Computed values

According to r2SCAN, In4NAs3 (space group Pmm2) has a ρ of 5.881 g/cm3, an average nearest-neighbor distance of 2.411 Å, a cell length a of 4.113 Å, a b-axis lattice constant of 8.327 Å, a c-axis length of 5.755 Å and an average distance from the As site to its 4 nearest neighbors of 2.623 Å.
According to r2SCAN, Zr2ScAl9 (space group P-3m1) has a ρ of 3.823 g/cm3, an average nearest-neighbor distance of 2.876 Å, a cell length a of 5.783 Å, a c-axis length of 7.053 Å, an average distance d_avg from Sc to the 12 nearest atoms of 2.882 Å and an average distance d_avg from Zr to the 12 nearest atoms of 2.890 Å.
According to r2SCAN, Sn13C (space group I-4m2) has a ρ of 5.729 g/cm3, an average nearest-neighbor distance of 2.732 Å, a cell length a of 4.486 Å, a c-axis length of 44.80 Å and an average distance from the Sn site to its 4 nearest neighbors of 2.786 Å.
According to r2SCAN, CdSc4P4S (space group R3m) has a ρ of 2.879 g/cm3, an average nearest-neighbor distance of 2.527 Å, a cell length a of 4.183 Å, a c-axis length of 51.19 Å and an average distance from the Sc site to its 4 nearest neighbors of 2.554 Å.
According to r2SCAN, ordered Al0.5In0.25Ga0.25As0.25Sb0.75 (space group Amm2) has a ρ of 4.846 g/cm3, an average nearest-neighbor distance of 2.622 Å, a cell length a of 4.351 Å, a b-axis lattice constant of 8.707 Å, a c-axis length of 12.28 Å and an average distance from the As site to its 4 nearest neighbors of 2.577 Å.
At the r2SCAN level, LuCuSi (space group P63mc) shows a ρ of 8.631 g/cm3, an average nearest-neighbor distance of 2.543 Å, a cell length a of 4.111 Å, a c-axis length of 7.008 Å and an average distance from the Si site to its 10 nearest neighbors of 2.806 Å.
According to PBEsol, HfMoSi2C4 (space group P3m1) has a ρ of 6.487 g/cm3, an average nearest-neighbor distance of 1.942 Å, a cell length a of 3.193 Å, a c-axis length of 10.98 Å and an average distance from the Hf site to its 4 nearest neighbors of 2.125 Å.
At the r2SCAN level, Ag3Tl2BiO6 (space group C2/m) shows a ρ of 8.473 g/cm3, an average nearest-neighbor distance of 2.132 Å, a cell length a of 6.067 Å, a b-axis lattice constant of 10.50 Å, a c-axis length of 6.690 Å and a cell angle beta (conventional cell) of 107.4 deg.
In experiments on Hf2BSe (P63/mmc), a = 3.523, c = 12.478 Å (X-ray diffraction). According to r2SCAN, Hf2BSe MAX phase has a ρ of 10.98 g/cm3, an average nearest-neighbor distance of 2.484 Å, a cell length a of 3.533 Å, a c-axis length of 12.51 Å and an average distance from the B site to its 6 nearest neighbors of 2.385 Å.
According to r2SCAN, In3Ga4P7 (space group R3m) has a ρ of 4.414 g/cm3, an average nearest-neighbor distance of 2.399 Å, a cell length a of 3.990 Å, a c-axis length of 68.77 Å and an average distance from the P site to its 4 nearest neighbors of 2.449 Å.
According to r2SCAN, MoV2 (space group Fd-3m) has a ρ of 7.712 g/cm3, an average nearest-neighbor distance of 2.612 Å, a cell length a of 6.985 Å and an average distance from the Mo site to its 16 nearest neighbors of 2.928 Å.
According to r2SCAN, V2PdAgS4 (space group P-3m1) has a ρ of 5.590 g/cm3, an average nearest-neighbor distance of 2.323 Å and a cell length a of 3.169 Å.